Calculated properties

Within r²SCAN, Sc4Pt4BiSb3 (scandium platinum bismuth antimonide) (P-43m, cubic) is found to have a hole effective mass m_h* harmonically averaged over directions of 0.166 m_e, a shear modulus (VRH average) of 57.16 GPa, a VRH-averaged elastic modulus E of 148.1 GPa, a highest Γ-point phonon frequency of the simulation cell of 255.2 cm-1, a ΔH_mix relative to ScPtSb (F-43m) and ScPtBi (F-43m) of 1.512 meV per atom and a Poisson's ratio (Hill) of 0.295.
Hg4Mg2Se3S3 (P1, triclinic) was studied in WC, where its formation energy equals -0.65 eV per atom.
Within GGA-PBEsol, BaSb2Al2O7 (R32, rhombohedral) (-2.4% uniaxial strain along [11-20]) is found to have an ε_s of 9.3.
zinc-blende GaSb (F-43m) was studied in GGA-PBEsol, where its highest Γ-point phonon frequency of the simulation cell equals 219.3 cm-1.
Cd4SeSPo2 (I-4, tetragonal) was studied in PET-MAD-S 1.6+D3(BJ) (machine-learned potential), where its formation energy equals -0.54 eV per atom.
Within HSE06, Zn2HfO4 (C2/m) (+1% biaxial strain in the (010) plane, other dimensions held) is found to have a wavenumber of the lowest-lying optical phonon at the Brillouin zone centre (negative if imaginary) of 88.27 cm-1.
Pt2Na2P2SO7 (Cm, monoclinic) was studied in WC, where its cell volume per atom equals 15.4 Å³/atom.
Measurements on YVO4 (I41/amd) find a highest zone-centre phonon of 891 cm⁻¹ (powder, FT-Raman). zircon-type yttrium orthovanadate was studied in GGA-PBEsol (remark: without LO-TO splitting), where its ω_max(Γ) equals 900 cm-1.
Within HSE06, In6WO12 (indium tungsten oxide) (R-3, rhombohedral) (-3.6% uniaxial strain along [0001], other dimensions held) is found to have a calculated bandgap energy of 3.98 eV.
Within rev-vdW-DF2, CsKCd2Cl4Br2 (I4/mmm) is found to have a formation energy of -1.58 eV per atom.
In experiments on PtS (P42/mmc), the volume is 18.36 Å³/atom (diffraction). PtS (P42/mmc) was studied in optB88-vdW, where its cell volume per atom equals 19.1 Å³/atom.
In2SiGeS6 (Cm, monoclinic) was studied in optB86b-vdW, where its conduction-band effective mass equals 0.41 m_e.
Within GGA-PBEsol, Ba3STe2 (P-3m1, trigonal) is found to have a conduction-band effective mass of 0.38 m_e.
Within PET-OMat-S (machine-learned potential), PdPtBr6 (palladium platinum bromide) (R-3, rhombohedral) (on the lattice of NiPtBr6) is found to have a wavenumber of the lowest-lying optical phonon at the Brillouin zone centre (negative if imaginary) of 48.43 cm-1.
TiAuGa intermetallic (F-43m, cubic) (-1.2% biaxial strain in the (001) plane) was studied in r²SCAN, where its density ρ equals 9.511 g/cm3, its mean nearest-neighbour (NN) spacing equals 2.613 Å, its shortest Ga–neighbor distance in the first coordination shell equals 2.613 Å, its largest Ga–ligand distance in the first coordination shell equals 2.613 Å and its perpendicular strain ε_⊥ along the (001) normal equals 1.600 %.
Within r²SCAN+D3(BJ)+SOC, Ta2NbMoC3 (tantalum niobium molybdenum carbide) (R3m, rhombohedral) is found to have a density of states within about 0.2 eV of the Fermi energy of 0.421 states/eV per atom.